Within DFT-PBE, ScGaB2N4 (space group No. 111) is found to have a calculated smallest direct gap of 2.574 eV.
K4Br3Cl (space group No. 229) was studied in HSE06@PBE, where its calculated smallest direct gap equals 5.443 eV.
ZrPtS2Se2 (space group P2/m) was studied in rev-vdW-DF2, where its calculated smallest direct gap equals 0.543 eV.
Within DFT-PBEsol, C5SnN8 (space group No. 82) (at 6 GPa) is found to have a calculated smallest direct gap of 1.305 eV.
Within HSE06@PBE, Hf3GeO8 (space group No. 65) (at 6 GPa) is found to have a calculated smallest direct gap of 2.955 eV.
Within DFT-PBE, AgCaLaTeO6 (space group No. 216) (remark: doubtful: the gap is so narrow that the bands may be crossed or inverted) is found to have a calculated smallest direct gap of 0.025 eV.
Within DFT (r2SCAN), HfO2 (space group P42/nmc) (+1.5% uniaxial strain along [001]) is found to have a calculated smallest direct gap of 4.949 eV. When unstrained HfO2 (monoclinic, P21/c) is measured, the smallest direct gap is 5.61 eV (powder, 300 K, diffuse reflectance).
Within DFT-PBE, ZrSnO4 (space group No. 65) ((010) biaxial strain, ε = -2%) is found to have a calculated smallest direct gap of 2.526 eV.
Within HSE06@PBE, Al4SeS3 (space group No. 6) is found to have a calculated smallest direct gap of 2.649 eV.
Within HSE06@PBE, B6N5P (space group No. 155) is found to have a calculated smallest direct gap of 2.819 eV.
Within DFT-PBEsol, wurtzite SiGe (space group P63mc) is found to have a calculated smallest direct gap of 0.388 eV.
Within GW (G0W0 from PBE), wurtzite GaAs (space group No. 186) ([11-20] axis strained uniaxially by -0.75%) is found to have a calculated smallest direct gap of 1.345 eV. Experiment gives unstrained GaAs (sphalerite, F-43m) a band gap of 1.43 eV (at Γ).
HfTiSn3S5Se5 (space group No. 156) was studied in PBE+D3(BJ) (remark: doubtful: the gap is so narrow that the bands may be crossed or inverted), where its calculated smallest direct gap equals 0.097 eV.
KMgSb (space group No. 129) ((001) biaxial strain, ε = -3%) was studied in PW91, where its calculated smallest direct gap equals 1.558 eV.
Within GLLB-SC, a freestanding sheet of WMoS4 is found to have a calculated smallest direct gap of 2.473 eV.
Within r²SCAN+rVV10, CdZnNbVO7 (space group No. 1) ((001) biaxial strain, ε = -1%) is found to have a calculated smallest direct gap of 3.248 eV.